Simulation summary

RPBE run on rock salt niobium nitride finished: bulk modulus = 296 GPa [measured: bulk modulus = 319 GPa (on a polycrystal)]
PBEsol run on InCu₇O₄ (C2/m) finished: bulk modulus = 90 GPa
PET-OMat-S (machine-learned potential) run on H₂PbNi₂As₂O₁₀ (C2/m) (remark: not the ground state) finished: bulk modulus = 77 GPa
WC run on inverse perovskite Ba3PbO (Pm-3m) finished: bulk modulus = 40 GPa
MACE-MPA-0 (machine-learned potential) run on Hf3Nb3C5 (Cm) finished: bulk modulus = 240 GPa
PET-OMat-S (machine-learned potential) run on SbInP₂ (Cm) finished: bulk modulus = 30 GPa
PET-OMat-S (machine-learned potential) run on Mo3Co (Pm-3n) finished: bulk modulus = 241 GPa
PET-OMAD-S (machine-learned potential) run on NaAgCl₂ (P3̄m1) finished: bulk modulus = 35 GPa
PET-OMat-S (machine-learned potential) run on Li₂SbNbO₆ (R3̄) finished: bulk modulus = 140 GPa
PET-OMat-S (machine-learned potential) run on HfCrN2 (P-6m2) finished: bulk modulus = 285 GPa
SevenNet-0 (machine-learned potential) run on La3FeAl2O9 (P4/mmm) finished: bulk modulus = 182 GPa
PET-OMat-S (machine-learned potential) run on La₃AlGe (Pm3̄m) finished: bulk modulus = 35 GPa
PBE run on PbTiO₂S (P4/mmm) finished: bulk modulus = 117 GPa
PBEsol run on ceria (CeO₂) (Fm3̄m) finished: bulk modulus = 193 GPa [measured: bulk modulus = 230 GPa (fluorite)]
PET-OMAD-S (machine-learned potential) run on In3Ga2As2Sb3 (R3m) finished: bulk modulus = 47 GPa
CHGNet 0.3.0 (machine-learned potential) run on B2 AlNi (Pm-3m), on the lattice of AlCu finished: bulk modulus = 94 GPa [measured: unstrained AlNi (Pm-3m): bulk modulus = 166 GPa]
SevenNet-l3i5 (machine-learned potential) run on ordered Sn₀.₁₂₅Si₀.₈₇₅C (P3m1) finished: bulk modulus = 202 GPa
MACE-MPA-0 (machine-learned potential) run on ordered Hf₀.₅Ti₀.₅Sn₀.₅Si₀.₅O₄ (Pmmm) finished: bulk modulus = 211 GPa
LDA run on LiAg₇ (Fm3̄m) finished: bulk modulus = 119 GPa
PBE run on ordered Sc₀.₇₅Al₀.₂₅N (R3̄m) finished: bulk modulus = 208 GPa
MACE-MPA-0 (machine-learned potential) run on RbTiOSe (Pmm2) finished: bulk modulus = 35 GPa
MACE-MPA-0 (machine-learned potential) run on In₂GaP₃ (Cc) finished: bulk modulus = 72 GPa
MACE-MPA-0 (machine-learned potential) run on ScTi₆Nb (P6̄m2) finished: bulk modulus = 128 GPa
MACE-MPA-0 (machine-learned potential) run on Ga5AlN6 (R3) finished: bulk modulus = 159 GPa